Simulation summary

* monoclinic AcNi2Sn2 in P2_1/m, No. 11: DFT-r2SCAN net moment 0.0 μB/atom
* trigonal TiFeCo2Al2 in P3m1, No. 156: DFT-PBE density 6.33 g/cm³, energy above competing phases 19 meV/atom, cohesive energy 5.08 eV/atom, states at Fermi level 0.13 per eV per atom
* monoclinic Ba2CuPdO4 in P2_1/m, No. 11: DFT-r2SCAN density 6.24 g/cm³, energy above competing phases 30 meV/atom, cohesive energy 4.74 eV/atom
* triclinic Ag3Au3Sb2S6 in P1, No. 1: r2SCAN+rVV10 net moment 0.0 μB/atom
* karrooite (MgTi2O5) in Cmcm, No. 63: r2SCAN+U shear modulus 80 GPa, Young's modulus 208 GPa; vs experimental value: Young's modulus 250 GPa (298 K)
* Li4EuP2 in R-3m: DFT-r2SCAN largest atomic moment 6.84 μB, magnetisation 0.68 T, size of the spin polarisation at Fermi level 100 %, lead of parallel spins over the best other order 5 meV per magnetic atom
* tetragonal YNi2Sn2 in P4/nmm, No. 129: DFT-r2SCAN density 7.72 g/cm³, energy above competing phases 12 meV/atom, cohesive energy 4.49 eV/atom, states at Fermi level 0.50 per eV per atom
* orthorhombic AgPbBiFe2S6 in Imm2, No. 44: DFT-r2SCAN calculated least direct gap 0.92 eV
* Co2Ni3Zn5 in P4/mmm: DFT-r2SCAN energy of formation -0.1 eV/atom
* Li2CrMoO4 in Pmc21: r2SCAN+rVV10 volume 9 Å³/atom
* trigonal DyAl2Ge2 in P-3m1, No. 164: DFT-r2SCAN (remark: 4f moments left out) net moment 0.0 μB/atom
* CsMnSeS in Immm: DFT-r2SCAN volume 32 Å³/atom
* orthorhombic LiNi2ScO4 in Cmmm, No. 65: DFT-r2SCAN net moment 0.0 μB/atom
* Li2CeAs2 in P-3m1: the Hubbard-I limit (on PBEsol, with multiplets scaled to measurement) f ion's valence in the Hubbard-I limit 3, energy to bring an electron from the filled bands into the f shell, in the Hubbard-I limit 4.8 eV
* monoclinic KBiO2 in C2/c, No. 15: DD-r2SCANH with spin-orbit coupling calculated band gap 3.6 eV
* orthorhombic NaLiPdO2 in Imm2, No. 44: r2SCAN+rVV10 net moment 0.0 μB/atom
* trigonal Cr2CClF in P3m1, No. 156: r2SCAN+rVV10 density 4.49 g/cm³, energy above competing phases 54 meV/atom, cohesive energy 4.71 eV/atom
* rhombohedral U3P3S in R3c, No. 161: DFT-r2SCAN density 9.57 g/cm³, energy above competing phases 13 meV/atom, cohesive energy 5.60 eV/atom, states at Fermi level 0.63 per eV per atom
* orthorhombic CsNaS3 in Cmc2_1, No. 36: r2SCAN+rVV10 energy of formation -0.8 eV/atom
* hexagonal CsPd3Bi5 in P6mm, No. 183: DFT-r2SCAN energy of formation -0.3 eV/atom
* SmIrGe in Pnma: DFT-PBE density 11.65 g/cm³, energy above competing phases -21 meV/atom, states at Fermi level 0.46 per eV per atom
* hexagonal Ta3Ni3BP2 in P-62m, No. 189: DFT-PBE calculated band gap 0.0 eV
* Na4Cr3O6 in R-3m: DFT-r2SCAN largest atomic moment 2.43 μB, magnetisation 0.00 T, size of the spin polarisation at Fermi level 0.0 %, lead of parallel spins over the best other order -22 meV per magnetic atom
* cubic BeIn2S4 in Fd-3m, No. 227: DFT-r2SCAN electronic permittivity by r2SCAN 6.42